Calculated properties

PX-phase PTO, uniaxial strain ∥ [001]: -2.4% by MACE-MPA-0 (machine-learned potential) → E_strain 3.426 meV/atom, uniaxial stress σ (positive in tension) -2.906 GPa
FeRuZrGe (F-43m) by r2SCAN → E_form -0.38 eV/atom
MoMn2N (R3m), (11-20) in-plane biaxial strain of +1% by CHGNet 0.3.0 (machine-learned potential) → E_strain 1.392 meV/atom, average in-plane stress (tensile positive) 1.897 GPa
BiFeO3 (Pm-3m) by r2SCAN (remark: not the ground state) → cell volume per atom 11.8 Å3/atom [observed: BiFeO3 (R3c): volume = 12.46 Å³/atom (298 K, diffraction)]
ordered ZrS0.5Se1.5, 2D sheet by PBEsol → E_vac − E_CBM 5.26 eV
PdRu3Sc4 (I41/amd) by PET-MAD-S 1.6 (machine-learned potential) → cell volume per atom 16.6 Å3/atom
carbon disulfide (CS2) (Cmce) by mTASK → calculated E_gap 4.44 eV
Ru4CuPt3Al8 (I4/mmm) by PET-OMat-S (machine-learned potential) → frequency of the lowest Γ-point optical mode (negative values denote imaginary frequencies) 86.49 cm-1